With DFT-HSE06, we obtain for KH₂N in #8 a calculated energy gap of 3.3 eV. Calculations on 1T-SiTe₂ (on the lattice of AsTe2) with DFT-r2SCAN yield a calculated energy gap of 0.0 eV. Calculations on ordered Mg₀.₄Cd₀.₆Se in #8 with RS-DDH yield a calculated energy gap of 2.4 eV. Calculations on CuAu-ordered Ga₀.₅Al₀.₅N (at 10 GPa) with HLE17 yield a calculated energy gap of 3.7 eV. With DFT-HSE06, we obtain for Heusler YPd₂Sn a calculated energy gap of 0.0 eV. When it is measured, the band gap is 0 eV (a metal, no gap). With DFT-r2SCAN, we obtain for SbRh₃ in #221 (on the lattice of VRh3) a calculated energy gap of 0.0 eV. With PBEsol+DMFT, we obtain for FeNi2HgN in P4/mmm a calculated energy gap of 0.0 eV. With sX-LDA, we obtain for ordered Mg₀.₈₇₅Cd₀.₁₂₅O in #166 a calculated energy gap of 3.9 eV. With OFR2, we obtain for BaZrN₂ in #122 a calculated energy gap of 2.4 eV. Measurements on BaZrN2 (P4/nmm) find a band gap of 1.97 eV (polycrystal, optical absorption edge). With DFT-HSE06, we obtain for pyrochlore Lu₂Ti₂O₇ (+0.5% biaxial strain in the (001) plane) a calculated energy gap of 4.3 eV. Calculations on MgCd3STe3 in Pm with DFT-HSE06 yield a calculated energy gap of 1.3 eV. With B3LYP, we obtain for LuSe₂ in #12 a calculated energy gap of 2.7 eV. Calculations on Ba2ScNbO6 in C2/m (on the lattice of Sr2ScNbO6) with DFT-r2SCAN yield a calculated energy gap of 3.3 eV. With r2SCAN+D3(BJ), we obtain for IrSnSe₄ in #12 a calculated energy gap of 0.0 eV. With DFT-HSE06, we obtain for BeO in #136 (-2% uniaxial strain along [110]) a calculated energy gap of 9.2 eV. When unstrained BeO (wurtzite, P63mc) is measured, the band gap is 10.59 eV. With DFT-PBEsol, we obtain for ordered Al₀.₂₅Ga₀.₇₅N in #8 a calculated energy gap of 2.4 eV. In experiments on Al0.25Ga0.75N (alloy, P63mc), the band gap is 3.95 eV (film, 106 nm, 300 K, spectroscopic ellipsometry).